Computed values

We ran LAK on Cu (Fm-3m) and found that its volume is 12.2 Å³ per atom. As measured, Cu (Fm-3m) has a volume of 11.79 Å³/atom (293 K, diffraction).

We ran PBE on AgScSe2 (I41/amd) (+2% uniaxial strain along [110]) and found that its volume is 22.7 Å³ per atom.

When In2NP (P-4m2) is calculated with PBE+D3(BJ), the volume is 20.1 Å³ per atom.

We ran PET-OMat-S (machine-learned potential) on Al₂BN₃ (#186) and found that its volume is 9.1 Å³ per atom.

When Pb₂LaTaO₆ (#12) is calculated with MACE-MPA-0 (machine-learned potential), the volume is 15.8 Å³ per atom.

When TiCrN₂ (#166) (at 1.5 GPa) is calculated with MACE-MPA-0 (machine-learned potential), the volume is 8.8 Å³ per atom.

When Na2MgSn (P63/mmc) (+1.5% biaxial strain in the (0001) plane) is calculated with PET-OMat-S (machine-learned potential), the volume is 28.8 Å³ per atom. Experimentally, unstrained Na2MgSn (P63/mmc) has a volume of 27.85 Å³/atom (293 K, diffraction).

We ran MACE-MPA-0+D3(BJ) (machine-learned potential) on SnS2 (I-42d) and found that its volume is 26.2 Å³ per atom.

We ran LDA on Hf3Ag3Sn2 (P4mm) and found that its volume is 18.9 Å³ per atom.

We ran PBE on Sn2TeS (P4/mmm) and found that its volume is 29.1 Å³ per atom.

When CdSeMoO6 (P-421m) is calculated with rev-vdW-DF2, the volume is 13.6 Å³ per atom.

We ran WC on Hf2ZrSiO8 (Pmm2) and found that its volume is 10.5 Å³ per atom.

When Ba₃HfTi₂O₉ (#123) (at 3 GPa) is calculated with PET-OMat-S (machine-learned potential), the volume is 13.5 Å³ per atom.

When MgTaNbO6 (P-421m) (-3.6% biaxial strain in the (001) plane) is calculated with PBEsol, the volume is 10.9 Å³ per atom.

When SrTiO₃ (#99) (+1.6% (001) biaxial strain) is calculated with rigid-ion Morse (force field), the volume is 12.3 Å³ per atom. Measurements on unstrained SrTiO3 (Pm-3m) find a volume of 11.91 Å³/atom (diffraction).

When Ca₂Ge (#62) (-1.5% (001) biaxial strain) is calculated with PET-MAD-S 1.6+D3(BJ) (machine-learned potential), the volume is 26.5 Å³ per atom. When unstrained Ca2Ge (P63mc) is measured, the volume is 31.39 Å³/atom (diffraction).